Calculated properties

Compound	Space group	Case	experiment	Method	Remark	Computed band-gap energy [eV]
hexagonal dicesium sulfide	P6_3/mmc	in the Rb2S lattice	-	PW91	-	2.32
monoclinic C1 Ge3	C2/m	biaxial ε∥ = -1%, (010) plane	-	r2SCAN	-	0.00
cuprite red copper oxide	-	-1.5% [111] uniaxial strain	unstrained Cu2O (Pn-3m): band gap 2.1 eV (direct)	HSE06+D3(BJ)	-	2.09
CdZn2O3	I-4m2	-	-	HSE06@PBE	-	1.73
CuCo2AlO4	C2/m	at 6 GPa	-	LDA	-	0.00
rhombohedral Bi2 Se1 Te2	R-3m	biaxial ε∥ = -4.5%, (0001) plane	unstrained Bi2 Se1 Te2 (kawazulite, rhombohedral tetradymite-type, R-3m): band gap 0.28 eV (295 K, infrared transmission)	GW (G0W0 from PBEsol)	-	0.38
trigonal Al1 In1 N2	P3m1	P = 5 GPa	Al0.5In0.5N (alloy, wurtzite, P63mc): optical gap 2.56 eV (film, sputtered on sapphire, degenerate n-type 10^20-10^21 cm-3, Burstein-Moss shifted)	PBE+D3(BJ)	-	1.03
TiO2	P3121	+1% uniaxial strain along [11-20], other dimensions held	unstrained TiO2 (anatase, I41/amd): band gap 3.18 eV	mBJ	-	4.29
orthorhombic Hf1 O6 Si2	C222	P = 2 GPa	-	r2SCAN	-	5.55
ScSbSe2Te	-	sheet	-	HSEsol	-	1.02
monoclinic Ca5 Cd1 O6	Cm	-	-	PBE0+D4	-	4.51
orthorhombic La2 O7 Sc1 Ta1	Cmmm	in the La2LuTaO7 lattice	-	HSE06	-	4.24
monoclinic Hg3 Te4 Zn1	Cm	-	-	r2SCAN	doubtful: so small a gap may close between the k-points	0.06
trigonal Cd1 Te2 Zn1	P3m1	-	-	HSE06@PBE	-	1.46
WO3	P4/nmm	-3% biaxial strain in the (001) plane	unstrained WO3 (phase not stated): band gap 2.8 eV (indirect, approximate)	HSE06@PBE	-	2.21
HfSnSi2O8	I-4m2	+4.5% shear strain between [100] and [001]	-	LDA	-	2.47
cubic As1 Au3	Pm-3m	-	-	PBE+D3	-	0.00
wurtzite magnesium telluride	-	biaxial ε∥ = +1%, (0001) plane	unstrained MgTe (β, wurtzite, P63mc): band gap 3.49 eV (direct)	GW (G0W0 from PBE)	-	3.49
β-chromium heminitride	-	-	band gap 0 eV (metallic, no gap)	r2SCAN+rVV10	-	0.00
rock-salt sodium fluoride	-	biaxial ε∥ = +2%, (001) plane	unstrained NaF (Fm-3m): band gap 11.5 eV	r2SCAN	-	7.21
willemite-II trisilicon tetranitride	I-43d	P = 12 GPa	Si3N4 (amorphous) at ambient pressure: band gap 5.0 eV (stoichiometric)	WC	-	3.92
monoclinic Al4 Na1 Sc1	Pm	-	-	PW91	-	0.00
triclinic boron orthophosphate	P1	-	-	HSE06@PBE	-	7.66
Be3ZnS2Te2	R3m	-	-	B3LYP	-	2.97